Crystal; Space group; System; Theory; Remark; Result; measured
Zn2SnGeAs4; I-4; -; r²SCAN; -; volume 23.9 Å³/atom; -
KGdMo2O8; P-1; -; r²SCAN; -; volume 14.4 Å³/atom; KGdMo2O8 (Pbcn): volume = 15.51 Å³/atom (293 K, diffraction)
Sr3Ga2O6; R-3c; -; HSE06; -; computed band gap 4.57 eV; -
CdZnGe2P4; I-4; -; HSE06; -; "computed least direct gap 1.91 eV; computed band gap with spin-orbit coupling 1.83 eV"; -
NbTeSe; R3m; -; r²SCAN; -; energy of formation -0.77 eV/atom; -
ZnInGaO4(11-20) surface; R3m; -; r2SCAN+rVV10; -; "semilocal electron affinity 4.29 eV; semilocal ionisation energy 6.11 eV"; -
HfMoC2; R3m; -; r²SCAN; -; volume 11.4 Å³/atom; -
TiWNi6; P-6m2; -; r²SCAN; -; bulk modulus 242 GPa; -
Sr4AuCd3(001) surface; Pmm2; -; r²SCAN; -; adsorption energy of whole N2 in r2SCAN -0.24 eV; -
Zr2O(100) surface; Pbcn; -; r²SCAN; -; work function 4.10 eV; -
Nb4AlC2; Cmcm; dilute S solute; r²SCAN; -; "heat of solution of S on C's site -0.86 eV; heat of solution of S on C's site at saturation 1.20 eV; change of volume by one atom of S on C's site 9.4 Å³"; -
ordered Mg0.5Hg0.5S; P-4m2; -; r2SCAN+rVV10; -; volume 23.9 Å³/atom; -
UMnZn2; P21/m; -; r²SCAN; -; computed band gap 0.00 eV; -
LiInTe2; I-42d; -; HSE06+D3; -; net moment 0.00 μB/atom; -
LiTeBr4; Cccm; (112) surface; r2SCAN+rVV10; -; surface energy 0.19 J/m2; -
MgZnSi2As4(100) surface; I-4; -; RPBE; on (100), next to Mg and Si; "barrier to splitting gaseous H2 in RPBE 0.662 eV; transition-state energy for splitting H2 in RPBE 0.66 eV"; -